DFT results

ordered W₀.₇₅Mo₀.₂₅O₃ in I4mm, -2.4% isotropic strain within the (001) plane
functional: SevenNet-l3i5 (machine-learned potential)
ΔE vs. the undeformed cell: 21.93 meV atom⁻¹
average of the two in-plane principal stresses (tension taken as positive): -9.489 GPa

cubic lead titanate in Pm-3m
functional: MS2
remark: doubtful
average electron effective mass: 0.71 m₀

TeMoO₆ in P4mm
functional: GGA-PBE
Voigt–Reuss–Hill shear modulus: 102.5 GPa
polycrystalline Young's modulus (Hill): 253.2 GPa
elastic constant C11: 321.2 GPa
elastic constant C12: 179.9 GPa
elastic constant C13: 34.68 GPa

Zn₂HfGeO₆ in R3
functional: GGA-PBE
hole effective mass (harmonic mean over directions): 3.425 m₀

NaCl-type strontium sulfide
functional: GGA-PBEsol
average electronic part of the relative permittivity: 4.869
polarization-averaged long-wavelength refractive index: 2.207
birefringence n∥ − n⊥ relative to the optic axis: 0.000
experiment: electronic permittivity 4.36 (rock-salt), refractive index 2.107 (B1, at 589 nm)

ordered GaSe₀.₇₅S₀.₂₅ in R3m
functional: BLYP+D3(BJ)
calculated Eg (direct): 0.541 eV

HfPtS₄ in P2/m, +1.5% uniaxial strain parallel to [100]
functional: optB88-vdW
hole effective mass (harmonic mean over directions): 0.602 m₀

Suzuki phase Li₆MgF₈, +2% isotropic strain within the (110) plane
functional: PET-MAD-S 1.6 (machine-learned potential)
average volume per atom: 9.2 Å³/atom

eta carbide (Fe₂C), +1.5% isotropic strain within the (100) plane
functional: GGA-PBEsol
longest center-to-vertex distance in the C coordination polyhedron: 1.930 Å
out-of-plane strain normal to (100): -1.577 %

SrPbTi₂O₆ in P4/mmm, +1.5% isotropic strain within the (001) plane
functional: PET-MAD-S 1.6 (machine-learned potential)
ΔE vs. the undeformed cell: 5.636 meV atom⁻¹
average of the two in-plane principal stresses (tension taken as positive): 4.871 GPa

copper cobalt tin selenide in C2, +2% isotropic strain within the (001) plane
functional: GGA-PBE
average volume per atom: 23.7 Å³/atom
experiment: unstrained Cu2CoSnSe4 (I-42m): volume 22.72 Å³/atom (diffraction)

WC-type TaC in P-6m2
functional: SCAN
average volume per atom: 11.4 Å³/atom
experiment: TaC (Fm-3m): volume 11.04 Å³/atom (diffraction)

MnCdSeTe in P3m1
functional: revTPSS
electronic DOS in a window of about ±0.2 eV centered on the Fermi energy: 0.167 states/eV per atom
mean magnitude of the group velocity on the Fermi surface: 3.005 10⁵ m/s
spin polarization P close to the Fermi level: 11.08 %
largest atomic spin magnetic moment: 4.251 μ_B

ordered Si₀.₅Ge₀.₅ in P6₃/mmc
functional: r²SCAN
mean magnitude of the group velocity on the Fermi surface: 12.14 10⁵ m/s

CoZnOTe in R3m, +0.5% isotropic strain within the (0001) plane
functional: GGA-PBE
cell parameter a: 3.515 Å
lattice constant c: 19.06 Å
density ρ: 6.545 g/cm^3
avg. NN distance rNN: 2.096 Å
minimum first-shell distance around O: 1.961 Å
longest center-to-vertex distance in the O coordination polyhedron: 2.041 Å

Mg3PAs in Pmm2
functional: r²SCAN
lowest ω_opt(Γ) (< 0 if imaginary): 111.1 cm⁻¹

ScVMnCo in P4mm
functional: PET-OMat-S (machine-learned potential)
formation enthalpy: -0.17 eV/atom

germanium carbide in P-6m2
functional: r²SCAN
calculated bandgap energy: 0.00 eV

VSi3 in Pm-3n, on the lattice of VGe3
functional: r²SCAN
electronic DOS in a window of about ±0.2 eV centered on the Fermi energy: 0.441 states/eV per atom
spin polarization P close to the Fermi level: -47.08 %
largest atomic spin magnetic moment: 1.590 μ_B

sodium chromite in C2/m
functional: r²SCAN
calculated bandgap energy: 2.62 eV

BaTiO3 in Pm-3m, on the lattice of PbTiO3
functional: RPBE
average electron effective mass: 0.60 m₀
experiment: unstrained BaTiO3 (P4mm): electron mass 6.5 m_e

ordered Mg₀.₃₇₅Cd₀.₂₅Zn₀.₃₇₅O in P3m1, -3% uniaxial strain parallel to [1-100]
functional: GGA-PBE
cell parameter a: 3.292 Å
lattice constant c: 22.01 Å
density ρ: 4.894 g/cm^3
avg. NN distance rNN: 2.008 Å
minimum first-shell distance around O: 1.975 Å
longest center-to-vertex distance in the O coordination polyhedron: 2.229 Å

manganese gallium nitride in Pm-3m, magnetic ordering: ferromagnetic
functional: LDA
formation enthalpy: -0.50 eV/atom

Pt2PdNiSi4 in Pm, +1% uniaxial strain along [001]
functional: GGA-PBE
average volume per atom: 14.6 Å³/atom